WC gives tetragonal La2PTe (P4/mmm, No. 123) a formation energy of -1.6 eV per atom.
DFT-r2SCAN gives wolframite-type MgMoO4 (under an applied pressure of 6 GPa) a lattice constant a of 4.629 Å, a lattice constant b of 5.614 Å, a lattice constant c of 4.835 Å, a density of 4.870 g/cm³, a mean distance to the nearest neighbour of 1.844 Å and a shortest distance from Mo to its first shell of neighbours of 1.771 Å.
DFT-PBEsol gives Ag2GaBTeSe3 (P1) a mean electron effective mass of 0.10 electron masses.
DFT-PBEsol gives NaCuAl2Se4 (I-4) an elastic constant C33 of 61.32 GPa, an elastic constant C44 of 19.42 GPa, a Poisson's ratio (Hill average) of 0.370, a longitudinal speed of sound in a polycrystal of 4.292 km/s, a transverse speed of sound in a polycrystal of 1.949 km/s and an elastic Debye temperature of 228.0 K.
DFT-r2SCAN gives monoclinic RbNaZnS2 (C2/c, No. 15) a volume of 25 Å³ per atom.
revTPSS predicts that tetragonal Mg2CdZnO4 (P4mm, No. 99) has a calculated smallest direct gap of 2.108 eV.
DFT-PBEsol predicts that tetragonal FeO2 (P42nm, No. 102) (+1.6% [100] uniaxial strain, lateral dimensions fixed) has a net magnetic moment of 0.0 μB per atom.
DFT-r2SCAN gives ottemannite (Sn2S3) (uniaxially strained by +1.5% along [010]) an energy relative to the unstrained cell of 1.264 meV/atom and a uniaxial stress, positive in tension of 1.077 GPa.
HSE06+D3(BJ) predicts that monoclinic Hf2TiSSe5 (Cm, No. 8) has a volume of 22 Å³ per atom.
DFT-HSE06 gives trigonal AlSiO3 (P-31m, No. 162) (remark: doubtful: it includes the strain energy of another functional's geometry) a formation energy of -2.9 eV per atom.
DFT-HSE06 predicts that orthorhombic Pt2InZn (Pmmm, No. 47) (remark: doubtful) has a mean Fermi velocity of 11.02 10⁵ m/s.
DFT-HSE06 predicts that monoclinic Al4BAs3Sb2 (Cm, No. 8) has a formation energy of -0.3 eV per atom.
DFT-r2SCAN predicts that hexagonal Li6AsP (P-6m2, No. 187) has a calculated smallest direct gap of 2.476 eV.
DFT-PBEsol gives tetragonal K2NaTaO8 (I-42m, No. 121) an elastic constant C44 of -3.74 GPa.
PET-OMAD-S (machine-learned potential) gives tetragonal Ga2AlAs3 (I-4m2, No. 119) a mean lattice thermal conductivity at 300 K of 25.83 W/(m K), a lattice thermal conductivity across the c axis at 300 K of 27.86 W/(m K) and a mean lattice thermal conductivity at 300 K with a single isotope of each element of 26.15 W/(m K).
DFT-HSE06 predicts that tetragonal CdZn4Se5 (I-4m2, No. 119) has a calculated smallest direct gap of 2.068 eV. In the lab, Cd0.2Zn0.8Se (alloy, zincblende, F-43m) shows a band gap of 2.37 eV (film, 300 K, spectroscopic ellipsometry).